DFT results

We ran WC on MnCuSb in #119 and found that its density of states within about 0.4 eV of the Fermi level is 0.335 states/eV per atom and its largest spin moment on one atom is 4.119 μB. In the lab, MnCuSb (F-43m) shows an ordered moment of 3.4 μB (for Mn, 10 K, time-of-flight neutron powder diffraction refinement).

We ran DFT-r2SCAN on Zr2Hf4CN5 in #8 and found that its density of states within about 0.4 eV of the Fermi level is 0.266 states/eV per atom.

We ran DFT (LDA) on Tl8WSSe6 in P3m1 and found that its density of states within about 0.4 eV of the Fermi level is 0.486 states/eV per atom.

When Sn3Sb4 in #220 (at 3 GPa) is calculated with DFT-PBE, the density of states within about 0.4 eV of the Fermi level is 0.582 states/eV per atom.

We ran optB88-vdW on Ge9Si2C5 in #6 and found that its density of states within about 0.4 eV of the Fermi level is 0.291 states/eV per atom.

When palladium(II) selenide in #84 (biaxially strained by -1.5% in the (001) plane) is calculated with DFT-PBE, the density of states within about 0.4 eV of the Fermi level is 0.253 states/eV per atom, the energy relative to the unstrained cell is 3.948 meV/atom and the mean in-plane stress, positive in tension is -1.999 GPa.

When VTaN2 in #174 (biaxially strained by +2% in the (0001) plane) is calculated with DFT-PBEsol, the density of states within about 0.4 eV of the Fermi level is 0.244 states/eV per atom.

We ran PW91 on TiSiTaC3 in #21 (remark: doubtful) and found that its density of states within about 0.4 eV of the Fermi level is 0.465 states/eV per atom.

When TaMo2TiTe8 in #25 is calculated with DFT (LDA), the density of states within about 0.4 eV of the Fermi level is 0.631 states/eV per atom.

We ran PBE+D3(BJ) on InB7N6P2 in #8 (at 1.5 GPa) and found that its density of states within about 0.4 eV of the Fermi level is 0.102 states/eV per atom.

When Mo8Se3Te in P3m1 is calculated with DFT-r2SCAN, the density of states within about 0.4 eV of the Fermi level is 0.697 states/eV per atom.

When NbSiC2 in #156 is calculated with DFT-PBEsol, the density of states within about 0.4 eV of the Fermi level is 0.246 states/eV per atom.

When BiVS4 in P-6m2 (spins ferromagnetic) is calculated with MS2, the density of states within about 0.4 eV of the Fermi level is 0.545 states/eV per atom, the spin polarisation near the Fermi level is 17.44 % and the largest spin moment on one atom is 1.117 μB.

We ran optB86b-vdW on BiPtLu in #131 and found that its density of states within about 0.4 eV of the Fermi level is 0.473 states/eV per atom.

We ran DFT-r2SCAN on IrRh in Pmm2 and found that its density of states within about 0.4 eV of the Fermi level is 1.075 states/eV per atom.

When NiPdFe2B2 in #8 (+6.75% shear deformation between [100] and [010]) is calculated with DFT-PBEsol, the density of states within about 0.4 eV of the Fermi level is 0.738 states/eV per atom, the spin polarisation near the Fermi level is -34.35 %, the largest spin moment on one atom is 2.269 μB, the energy relative to the unstrained cell is 11.24 meV/atom and the shear stress is 5.647 GPa.